First-principles data

* MgSn3O4 (I4mm): optB88-vdW volume 18.3 Å³/atom
* Zr3SeS (Cmcm): LDA (remark: doubtful: it includes the strain energy of another functional's geometry) formation energy -1.24 eV/atom
* InGa3PSb2As (Pmm2): r²SCAN+D3(BJ)-ATM calculated smallest direct gap 0.208 eV
* RbZnLuBr6 (P312): r²SCAN+D3(BJ)+SOC hole mass (harmonic mean over directions) 1.339 m_e
* BeHgMg2S4 (R3m): r2SCAN (remark: without LO-TO splitting) highest zone-center phonon 598 cm-1
* AcInTe2 (P21/m): r2SCAN (remark: without LO-TO splitting) highest zone-center phonon 151 cm-1
* MgScSi2 (P4/mmm): PBEsol lowest optical phonon at the zone centre (negative if imaginary) 145.1 cm⁻¹
* Cu2ZnSiS2Se2 (Fmm2): rev-vdW-DF2 volume 19.7 Å³/atom
* In2AlBN4 (I-4), +1% uniaxial strain along [110]: PBEsol+D3(BJ) calculated band gap 1.59 eV
* K2SnNbO6 (Fm-3m): MVS density of states within about 0.2 eV of the Fermi level 0.505 states/eV per atom
* TaWV2C4 (P2/m): PET-OMat-S (machine-learned potential) volume 10.0 Å³/atom
* double perovskite Ca3WO6, +2.4% biaxial strain in the (100) plane: r²SCAN+D3(BJ)-ATM energy relative to the unstrained cell 11.12 meV/atom, mean in-plane stress, positive in tension 5.689 GPa
* RbK2ScCl6 (R-3), +0.5% uniaxial strain along [11-20]: PBEsol energy relative to the unstrained cell 0.044 meV/atom, uniaxial stress, positive in tension 0.091 GPa
* PrRhSi (P4/nmm): PET-OMat-S (machine-learned potential) formation energy -0.94 eV/atom
* Cd2Hg2ZnS5 (I-4m2): HSE06 (remark: without LO-TO splitting) highest zone-center phonon 298 cm-1
* YCd2 (P6/mmm): PBEsol density of states within about 0.2 eV of the Fermi level 0.710 states/eV per atom, mean Fermi velocity 5.298 10⁵ m/s, Drude plasma energy (mean over directions) 5.212 eV, Drude plasma energy (in the basal plane) 4.545 eV, Drude plasma energy (along c) 6.338 eV, resistivity times mean free path, ρλ (mean over directions) 11.20 10⁻¹⁶ Ω m²
* La6Cd3In (Pmm2): HISS volume 32.5 Å³/atom
* Ir3Ga2Al (P4/mmm): HSE06 density of states within about 0.2 eV of the Fermi level 0.184 states/eV per atom
* Hf2SnSiO8 (Cmm2): r2SCAN (remark: doubtful: two programs disagree under PBEsol) mean lattice thermal conductivity at 300 K 10.36 W/(m K), mean lattice thermal conductivity at 300 K with a single isotope of each element 10.43 W/(m K)
* TaPt2Ag (I4/mmm), on the lattice of HfPt2Ag: PET-OMat-S (machine-learned potential) (remark: without LO-TO splitting) highest zone-center phonon 173 cm-1
* Ta2AsP (Imm2): r2SCAN (remark: doubtful) resistivity at 300 K 22.5 μΩ cm
* SrYZn (I4/mmm): HSE06 density of states within about 0.2 eV of the Fermi level 1.135 states/eV per atom
* CdIn2SnO6 (R-3): PBEsol (remark: without LO-TO splitting) highest zone-center phonon 636 cm-1
* 2H-WS2: r²SCAN+D3(BJ) volume 18.0 Å³/atom [lab value: volume = 17.68 Å³/atom (diffraction)]